[PBEsol] Ga3AlP2SbAs (P1): volume = 23 Å³ per atom
[r2SCAN] Y8CP3S4 (R-3m), neutral Y interstitial, 32-atom cell: largest shift of a host atom = 0.896 Å
[r2SCAN] lanthanum rhodium antimonide (LaRhSb2) (P4/nmm, #129), (100) slab, slab thickness = 13.1 Å: mean distance to the nearest neighbour = 2.820 Å, distance between the film's outermost nuclei = 11.53 Å, shortest distance between two atoms = 2.542 Å
[r2SCAN+D3(BJ)] TaW3S6Se2 (P-6m2): density of states within about 0.4 eV of the Fermi level = 0.186 states/eV per atom
[HSE06] Sr2SnO4 (Pbam), neutral Sr vacancy, 28-atom cell: calculated widest gap near the Fermi level = 2.652 eV, calculated gap between filled and empty levels = 0.562 eV, net spin moment of the cell = 2 μB, largest spin moment on one atom = 0.610 μB; vs lab value: undoped Sr2SnO4 (Cmce): optical gap = 4.6 eV (roughly, at an unstated temperature, by optical absorption)
[PBEsol] Ag2SiO3 (Pmmn): formation energy = -1.3 eV per atom
[rev-vdW-DF2] Hf3 S4 Se4 Ta1 (Cm, #8), Se_S⁰ (site 2 of 4), relative to the pure elements, supercell of 24 atoms (remark: doubtful: it includes the strain energy of another functional's geometry): formation energy = 0.6 eV
[LDA] Nb4 S5 Se3 (Cm, #8): density of states within about 0.4 eV of the Fermi level = 0.544 states/eV per atom